First-principles data

AlLiO₆Sn₂ [No. 146], neutral antisite lithium on the tin sublattice (site 1 of 2), 40-atom host supercell by r2SCAN -> calculated max. energy gap near EF 3.317 eV, calculated gap between the highest occupied and lowest unoccupied levels 0.000 eV
Ru3Pt [Pm-3m], (111) surface, 8.8 Å film by PBEsol -> E_vac − EF 5.3 eV
Br₂Pb [No. 64], freestanding sheet, 1 ML by r2SCAN+rVV10 -> calculated lowest direct bandgap 3.612 eV; vs observed: bulk Br2Pb (Pnma): band gap 4.1 eV (8 K, two-photon excitation spectroscopy)
MnS [I-4m2], Zn substituting for Mn, 1 in 16 by PET-OMat-S (machine-learned potential) (remark: doubtful) -> substitution energy E_sub -0.7 eV